Simulation summary

Task: estimate the r2SCAN+SOC result for BiSc<sub>2</sub>LaO<sub>6</sub> in Pmm2.
Answer: calculated largest gap near E<sub>F</sub> 3.286 eV and calculated energy of the lowest unoccupied state relative to the highest occupied state 3.286 eV

Q: What does HSE06 give for ordered Ge<sub>1.5</sub>Si<sub>1.5</sub>N<sub>4</sub> in P-6?
A: The calculated largest gap near E<sub>F</sub> is 4.865 eV and the calculated energy of the lowest unoccupied state relative to the highest occupied state is 4.865 eV.

Task: estimate the HSE06 result for neutral V<sub>Sc</sub> (site 2 of 2) in InSc<sub>2</sub>N<sub>3</sub> in C2/c (periodic cell with 36 atoms) (remark: doubtful: a missing or small moment may come from starting with too little spin, or none).
Answer: calculated largest gap near E<sub>F</sub> 2.651 eV

Task: estimate the DD-RSH-CAM result for La<sub>Gd</sub> in M'-gadolinium tantalate (1 in every 4 substituted).
Answer: calculated largest gap near E<sub>F</sub> 6.660 eV, calculated energy of the lowest unoccupied state relative to the highest occupied state 6.660 eV, cell spin magnetic moment 21 Bohr magnetons and maximum site-projected spin moment 6.921 Bohr magnetons

Q: What does WC give for Se<sub>Si</sub> in orthorhombic zinc silicon nitride in Pna2<sub>1</sub> (1 in every 8 substituted)?
A: The calculated largest gap near E<sub>F</sub> is 1.656 eV and the calculated energy of the lowest unoccupied state relative to the highest occupied state is 1.656 eV.

Task: estimate the r2SCAN+rVV10 result for Nb<sub>V</sub> in VMgO<sub>3</sub> in Cmcm (1 in every 8 substituted).
Answer: calculated largest gap near E<sub>F</sub> 2.022 eV and calculated energy of the lowest unoccupied state relative to the highest occupied state 0.652 eV

Task: estimate the HSE06 result for a neutral S vacancy in Mg2STe in R3m (64-atom cell).
Answer: calculated largest gap near E<sub>F</sub> 2.163 eV and calculated energy of the lowest unoccupied state relative to the highest occupied state 2.163 eV

Task: estimate the r2SCAN+D3(BJ) result for Au substituting for Sb (3-fold site) in Sb2AsS2 in C2/m (1 in 12).
Answer: calculated largest gap near E<sub>F</sub> 0.240 eV and calculated energy of the lowest unoccupied state relative to the highest occupied state 0.108 eV

Q: What does rVV10 give for KNbO<sub>3</sub> (potassium niobium oxide) in Pm?
A: The calculated largest gap near E<sub>F</sub> is 1.647 eV and the calculated energy of the lowest unoccupied state relative to the highest occupied state is 1.647 eV.

Task: estimate the HSE06+D3(BJ) result for SnSSe in P3m1.
Answer: calculated largest gap near E<sub>F</sub> 1.202 eV and calculated energy of the lowest unoccupied state relative to the highest occupied state 1.202 eV
Experiment gives SnSSe (alloy, P-3m1) a band gap of 1.59 eV (nanostructure, diffuse reflectance).

Task: estimate the PBEsol result for As<sub>Mg</sub> (6-fold site) in tetragonal magnesium orthotitanate (1 in every 8 substituted) (remark: doubtful).
Answer: calculated largest gap near E<sub>F</sub> 1.560 eV

Q: What does r2SCAN50 give for neutral V<sub>O</sub> (site 2 of 2) in BiZn<sub>2</sub>ScO<sub>6</sub> in R3 (periodic cell with 40 atoms)?
A: The calculated largest gap near E<sub>F</sub> is 4.397 eV and the calculated energy of the lowest unoccupied state relative to the highest occupied state is 4.397 eV.

Task: estimate the DD-PBE0 result for Cl<sub>O</sub> (next to 2 Al, 1 Fe and 1 Mg) in AlFeMgO<sub>4</sub> in Imma (1 in every 16 substituted) (remark: doubtful: the run may have ended in a false, metastable or unconverged electronic or spin state).
Answer: calculated largest gap near E<sub>F</sub> 1.189 eV and calculated energy of the lowest unoccupied state relative to the highest occupied state 1.189 eV

Task: estimate the HSE06 result for W substituting for Al in delafossite AgAlO2 in R-3m (1 in 7).
Answer: calculated largest gap near E<sub>F</sub> 1.607 eV and calculated energy of the lowest unoccupied state relative to the highest occupied state 0.000 eV
Experimentally, undoped AgAlO2 (3-layer polytype, R-3m) has a band gap of 3.2 eV (powder, diffuse reflectance).

Q: What does HISS give for Se<sub>O</sub> (site 7 of 7) in CoEu<sub>2</sub>S<sub>2</sub>Te<sub>2</sub>O<sub>14</sub> in P-1 (1 in every 28 substituted) (remark: doubtful)?
A: The calculated largest gap near E<sub>F</sub> is 1.927 eV.

Task: estimate the vdW-DF-C09 result for N<sub>O</sub> in Hg<sub>2</sub>OCl in P-1 (1 in every 8 substituted) (remark: doubtful).
Answer: calculated largest gap near E<sub>F</sub> 0.868 eV

Q: What does PBEsol give for BiY<sub>3</sub>O<sub>7</sub> in P-1 (remark: doubtful)?
A: The calculated largest gap near E<sub>F</sub> is 1.653 eV.

Q: What does HISS give for a neutral O vacancy (next to 1 P) in SrBPO5 in P3121 (24-atom cell)?
A: The calculated largest gap near E<sub>F</sub> is 6.826 eV and the calculated energy of the lowest unoccupied state relative to the highest occupied state is 6.826 eV.

Q: What does HSE06 give for Au substituting for Ag in AgVF6 in R-3 (1 in 4) (remark: doubtful: it relaxed to a cell whose proportions differ from the given one's by over 8%)?
A: The calculated largest gap near E<sub>F</sub> is 2.155 eV and the calculated energy of the lowest unoccupied state relative to the highest occupied state is 2.155 eV.

Q: What does PBEsol give for Bi<sub>Te</sub> (site 3 of 5) in Ge<sub>7</sub>S<sub>2</sub>Te<sub>5</sub> in Cm (1 in every 15 substituted) (remark: doubtful: it relaxed to a cell whose proportions differ from the given one's by over 8%)?
A: The calculated largest gap near E<sub>F</sub> is 0.392 eV and the calculated energy of the lowest unoccupied state relative to the highest occupied state is 0.000 eV.

Q: What does HSE12 give for Ga<sub>In</sub> in PtInAgO<sub>4</sub> in Imma (1 in every 4 substituted)?
A: The calculated largest gap near E<sub>F</sub> is 2.543 eV and the calculated energy of the lowest unoccupied state relative to the highest occupied state is 2.543 eV.

Q: What does HSE06 give for Mn substituting for Sc (site 2 of 3) in Sc3InN4 in Pmmn (1 in 12)?
A: The calculated largest gap near E<sub>F</sub> is 1.247 eV, the calculated energy of the lowest unoccupied state relative to the highest occupied state is 1.247 eV, the cell spin magnetic moment is 4 Bohr magnetons and the maximum site-projected spin moment is 3.745 Bohr magnetons.

Q: What does r²SCAN give for Ru<sub>Ag</sub> in AgNCO in P2<sub>1</sub>/m (1 in every 8 substituted)?
A: The calculated largest gap near E<sub>F</sub> is 0.996 eV and the calculated energy of the lowest unoccupied state relative to the highest occupied state is 0.996 eV.

Task: estimate the r2SCAN+rVV10 result for PdCs<sub>2</sub>TeO<sub>6</sub> in P-3m1.
Answer: calculated largest gap near E<sub>F</sub> 2.406 eV and calculated energy of the lowest unoccupied state relative to the highest occupied state 2.406 eV

Task: estimate the SCAN+rVV10 result for neutral Hg<sub>Te</sub> (next to 2 Cd and 2 Hg) in HgCd<sub>2</sub>BeTe<sub>4</sub> in Pmm2 (periodic cell with 32 atoms).
Answer: calculated largest gap near E<sub>F</sub> 0.723 eV and calculated energy of the lowest unoccupied state relative to the highest occupied state 0.723 eV

Task: estimate the HSE06 result for N<sub>O</sub> (next to 1 Ge, 1 Hf and 1 Si) in HfGeSi<sub>2</sub>O<sub>8</sub> in Cmm2 (1 in every 16 substituted).
Answer: calculated largest gap near E<sub>F</sub> 2.572 eV, calculated energy of the lowest unoccupied state relative to the highest occupied state 2.572 eV, cell spin magnetic moment 1 Bohr magnetons and maximum site-projected spin moment 0.662 Bohr magnetons

Task: estimate the HISS result for a neutral Mg interstitial in MgCu2SiS2Se2 in C2 (32-atom cell).
Answer: calculated largest gap near E<sub>F</sub> 1.937 eV and calculated energy of the lowest unoccupied state relative to the highest occupied state 1.937 eV

Task: estimate the r²SCAN result for a neutral Cd vacancy (site 1 of 3) in Cd3Zn3STe5 in P1 (24-atom cell).
Answer: calculated largest gap near E<sub>F</sub> 1.222 eV and calculated energy of the lowest unoccupied state relative to the highest occupied state 0.000 eV

Task: estimate the HSE06 result for SnAuAs in P1.
Answer: calculated largest gap near E<sub>F</sub> 0.270 eV and calculated energy of the lowest unoccupied state relative to the highest occupied state 0.270 eV

Q: What does PBEsol give for Be<sub>Ga</sub> in β-gallium(II) selenide (1 in every 16 substituted)?
A: The calculated largest gap near E<sub>F</sub> is 0.648 eV and the calculated energy of the lowest unoccupied state relative to the highest occupied state is 0.000 eV.
In the lab, undoped GaSe (P63/mmc) shows a band gap of 2.0 eV.

Q: What does LDA give for KFrCl<sub>2</sub> in R-3m?
A: The calculated largest gap near E<sub>F</sub> is 4.135 eV and the calculated energy of the lowest unoccupied state relative to the highest occupied state is 4.135 eV.

Q: What does r²SCAN give for Si<sub>As</sub> in ordered BaAgAs<sub>0.5</sub>Sb<sub>0.5</sub> in P-6m2 (1 in every 4 substituted)?
A: The calculated largest gap near E<sub>F</sub> is 0.216 eV and the calculated energy of the lowest unoccupied state relative to the highest occupied state is 0.000 eV.